Computed values

hexagonal Ni2In (space group P6_3/mmc, hexagonal) / r²SCAN / volume: 13.6 Å³ per atom [experiment: volume = 12.97 Å³/atom (diffraction)]
tausonite (STO), +4.5% biaxial strain in the (001) plane / r2SCAN+D3(BJ) / volume: 12.6 Å³ per atom [experiment: unstrained SrTiO3 (Pm-3m): volume = 11.85 Å³/atom (diffraction)]
B6AlSb7 (space group Cm, monoclinic), +2.4% uniaxial strain along [100] / PET-OMAD-S+D3(BJ) (machine-learned potential) / volume: 18.8 Å³ per atom
Re3O4 (space group R-3m, rhombohedral) / GGA-PBEsol / volume: 10.3 Å³ per atom
RbCuMnS2 (space group I-4m2), -1.5% biaxial strain in the (001) plane / GGA-PBE / volume: 21.7 Å³ per atom
ordered Cd0.5Zn0.5S0.5Se0.5 (space group P3m1, trigonal), at 2 GPa / GGA-PBEsol / volume: 22.7 Å³ per atom
ordered Cd0.5Hg0.5S0.5Se0.5 (space group R3m, rhombohedral), +0.8% uniaxial strain along [0001] / Stillinger-Weber (force field) / volume: 26.5 Å³ per atom
L10 NiFe (space group P4/mmm, tetragonal) / GGA-PBEsol / volume: 10.9 Å³ per atom [experiment: volume = 11.49 Å³/atom (diffraction)]
Ni3Te2 (space group P2_1/m, monoclinic), +1% biaxial strain in the (001) plane / revPBE / volume: 18.1 Å³ per atom [experiment: unstrained Ni3Te2 (P21/m): volume = 17.41 Å³/atom (diffraction)]
ordered Mg0.5Zn0.5Se (space group R3m, rhombohedral), +1.5% uniaxial strain along [0001] / GGA-PBEsol / volume: 24.4 Å³ per atom
D03 Fe3Ga (space group Fm-3m, cubic) / PW91 / volume: 11.9 Å³ per atom [experiment: Fe3Ga (Pm-3m): volume = 12.67 Å³/atom (diffraction)]
Pb3NSb (space group Pm-3m, cubic) / GGA-PBE / volume: 26.6 Å³ per atom
TiNbO4 (space group Cmmm, orthorhombic), +3% uniaxial strain along [001] / GGA-PBE / volume: 11.5 Å³ per atom
NbZrS2Te2 (space group P-6m2, hexagonal) / LDA / volume: 21.9 Å³ per atom
Mg3Zn3SSe5 (space group Cm, monoclinic), +2.25% biaxial strain in the (001) plane / LDA / volume: 24.0 Å³ per atom
AlB2-type lutetium diboride (space group P6/mmm, hexagonal), -1% biaxial strain in the (0001) plane / PET-MAD-S 1.6 (machine-learned potential) / volume: 10.9 Å³ per atom [experiment: unstrained LuB2 (P6/mmm): volume = 11.26 Å³/atom (diffraction)]
Al3PAs2 (space group Imm2) / PET-OMat-S (machine-learned potential) / volume: 22.6 Å³ per atom
rammelsbergite (NiAs2) (space group Pnnm), +1.6% biaxial strain in the (001) plane / MACE-MPA-0 (machine-learned potential) / volume: 16.8 Å³ per atom [experiment: unstrained NiAs2 (Pnnm): volume = 16.29 Å³/atom (diffraction)]
TiAs (titanium arsenide) (space group Fm-3m, cubic), -3% biaxial strain in the (001) plane / optB88-vdW / volume: 16.8 Å³ per atom
Cs2AgScF6 (space group Fm-3m) / GGA-PBE / volume: 18.9 Å³ per atom
YScInN3 (space group Imm2, orthorhombic) / GGA-PBEsol / volume: 12.7 Å³ per atom
Nb2AsP (space group Imm2), +0.5% biaxial strain in the (001) plane / PET-MAD-S 1.6 (machine-learned potential) / volume: 16.8 Å³ per atom
Ga3P2As (space group P3m1, trigonal) / GGA-PBEsol / volume: 20.9 Å³ per atom
TaMo3CN (space group Cm) / r²SCAN / volume: 12.6 Å³ per atom